BaFe2As2 (I4/mmm): theory against experiment

### Highest zone-center phonon (calculated without LO-TO splitting)
| source | value | notes |
|---|---|---|
| expt. | 260 cm⁻¹ | ThCr2Si2-type, single crystal, Raman scattering |
| r2SCAN meta-GGA | 262 cm⁻¹ | calculated |